DFT results

| Formula | Symmetry | System | Theory | Remark | Result | experiment |
|---|---|---|---|---|---|---|
| GeO2 | C2/m | (001) surface, 10.6 Å film | r²SCAN+rVV10 | - | EA 5.4 eV | - |
| Pt3YAs (100) | I4mm, tetragonal | thickness t = 10.0 Å | HISS | - | WF 4.0 eV | - |
| GaIn7Se5S3 | - | two-dimensional (2D) nanosheet | GGA-PBEsol | doubtful | EA 4.3 eV | - |
| Ir3MoTi4 | I4/mmm, tetragonal | neutral Ir on the Mo site, 32 atoms per supercell, pure elements as reference | r²SCAN | - | defect formation enthalpy ΔHf 0.0 eV | - |
| ZnHg4Se2Te3 | Imm2, orthorhombic | - | Stillinger-Weber (force field) | without LO-TO splitting | maximum zone-center phonon frequency (no LO-TO splitting) 288 cm^-1 | - |
| BiPd2Ca2 | - | (100)-oriented film, around 8 Å in thickness, indices relative to the ordered structure's axes | DFT-LDA | doubtful | DOS within ~0.2 eV of EF 0.389 states/eV per atom | - |
| Ga3Al5P4As4 | P1, triclinic | - | r²SCAN | - | DOS within ~0.4 eV of EF 0.262 states/eV per atom | - |
| CuPdTl2F6 | I4/mmm, tetragonal | neutral F vacancy, supercell size: 30 atoms | r²SCAN | - | DOS within ~0.4 eV of EF 0.274 states/eV per atom | - |
| Mo3CsTe3 | - | (10-10)-oriented film, t ≈ 9 Å, outermost Cs atoms replaced with K | DFT-LDA | doubtful | WF 3.4 eV | - |
| Ir2NbYSb2 (010) | Pmn21, orthorhombic | thickness t = 9.0 Å | revTPSS | doubtful: it includes the strain energy of another functional's geometry | surface energy 1.4 J m-2 | - |
| W2BC2 | Imm2 | - | r²SCAN | doubtful: the cell and its end members may not have kept one structure | mixing energy relative to W2B3 and W2C3 in the Imm2 structure 97.75 meV/atom | - |
| HfSnS2Te2 | P-3m1 | neutral Sn vacancy, 24-atom cell | HSE06+D3(BJ) | - | DOS within ~0.4 eV of EF 0.194 states/eV per atom | - |
| MoKCs2F6 | Fm-3m, cubic | Ra-on-Cs substitution, 1 out of 6 | GGA-PBEsol | doubtful: the cell isn't fully relaxed | energy of substitution 0.8 eV | - |
| Sr3TaTi2O9 | P-3m1 | neutral Sr vacancy (site 1 of 2), 30-atom cell | r²SCAN | - | DOS within ~0.4 eV of EF 0.000 states/eV per atom | - |
| TaAsO5 | - | (100)-oriented film, around 10 Å in thickness, indices relative to the ordered structure's axes | HSE | - | calculated Eg (direct) 4.053 eV | - |
| Sn3Cu8Sc | P3m1, trigonal | - | HISS | - | DOS within ~0.4 eV of EF 0.266 states/eV per atom | - |
| chalcopyrite In0.5Ga0.5Sb | - | - | GGA-PBEsol | - | B0 47 GPa | - |
| Y3ZrIr8 | Cm | neutral Y vacancy (next to 12 Ir, 1 Y and 3 Zr), 36-atom cell | HSE | doubtful: the average over energy may be far from the value at the Fermi level itself, and can even change the other way | DOS within ~0.4 eV of EF 0.574 states/eV per atom | - |
| Al4CuPdCa2 (010) | Amm2, orthorhombic | thickness t = 4.2 Å | HISS | doubtful: it includes the strain energy of another functional's geometry | surface energy 1.2 J m-2 | - |
| Ir2PtNiAl4 | P4mm | Zn substituting for Ir (8-fold site), 1 in 8 | OFR2 | doubtful: it includes the strain energy of another functional's geometry | energy of substitution 2.1 eV | - |
| PdSe | R3m, rhombohedral | - | r²SCAN | - | volume 19 Å³/atom | PdSe (P42/mbc): volume = 19.50 Å³/atom (153 K, diffraction) |
| HgSn5Se6 (010) | C2/m, monoclinic | thickness t = 18.8 Å | GGA-PBEsol | - | calculated Eg 0.0 eV | - |
| Sn2In3RhSc3 | P31m, trigonal | neutral Rh on the In site, supercell size: 27 atoms | r²SCAN | - | DOS within ~0.4 eV of EF 0.388 states/eV per atom | - |
| BiSb3Se4Te2 | Cm | - | optB88-vdW | - | calculated largest Eg near the Fermi energy 0.242 eV; calculated gap between the highest occupied and lowest unoccupied levels 0.242 eV | - |
| HPbSeBr | C2/m | S substituting for Br, 1 in 6 | r²SCAN+rVV10 | - | energy of substitution 2.2 eV | - |
| AlCuPd2 | I4/mmm, tetragonal | - | r²SCAN+D3(BJ)-ATM | - | volume 13 Å³/atom | - |
| YLa2MgO | P4/mmm, tetragonal | - | GGA-PBEsol | - | DOS within ~0.4 eV of EF 0.825 states/eV per atom | - |
| La2ZnVO6 | R-3 | neutral La vacancy, 30-atom cell | AM05 | - | M_tot per cell 0.000 μB; largest on-site spin moment 0.000 μB | - |
| PtS2 | - | two-dimensional (2D) nanosheet | GGA-PBEsol | - | EA 4.6 eV | - |
| Zr4CaSr3O12 | Pm, monoclinic | - | MS0 | - | onset of the high-absorption region (α ≥ 10/μm) 4.835 eV; reflectivity R(λ = 589 nm) 12.63 %; index of refraction at 589 nm 2.103; extinction coefficient κ (λ = 589 nm) 0.000; index of refraction at 193 nm 2.442; extinction coefficient κ (λ = 193 nm) 1.075 | - |
| PtZrHfS6 | P3m1, trigonal | N-on-S substitution (site 5 of 6), 1 out of 24 | rVV10 | - | M_tot per cell 1 μB; largest on-site spin moment 0.639 μB | - |
| ScSbSe3 | P21/m, monoclinic | - | HSE06+D3 | - | mean interlayer spacing ⟨d⟩ 9.802 Å | - |